DFT results

Crystal & Symmetry & Case & observed & Functional & Remark & Result \\
\hline
Cd4AtCl7 & P1 & - & - & hybrid DFT (HSE06) & doubtful: it relaxed to a cell whose proportions differ from the given one's by over 8% & calculated band gap 3.62 eV \\
NbRh3 & Pm-3m & Ca substituting for Nb, 12.5% Ca & - & SG4 & - & density of states within about 0.4 eV of the Fermi level 0.714 states/eV per atom \\
HfZrNbS6 & P312 & sheet, 4 layers & - & vdW-DF-cx & - & work function 5.53 eV \\
CaLaZnIn & F-43m & In-site Cd, 1 in 8 & - & DFT (r2SCAN) & - & lattice constant a 7.641 Å; mean distance from the doped site to its 8 nearest neighbours 3.299 Å; change in volume per atom -0.203 % \\
La8Ir5Ni & I-4 & neutral Ir vacancy (site 1 of 2), 28-atom cell & - & optB88-vdW & - & density of states within about 0.4 eV of the Fermi level 0.619 states/eV per atom \\
Ni3Sn4 & P-1 & - & Ni3Sn4 (C2/m): volume = 17.86 Å³/atom (diffraction) & r²SCAN+rVV10 & - & volume 17.5 Å³ per atom \\
IrB & - & (11-20) film, about 14 Å thick, with Rh for the outermost Ir & - & DFT (LDA) & - & work function 5.20 eV \\
(11-20) Li6AsSb surface & P-6m2 & 11.2 Å film & - & DFT-PBEsol & - & mean distance to the nearest neighbour 2.573 Å; distance between the film's outermost nuclei 9.405 Å; shortest distance between two atoms 2.464 Å \\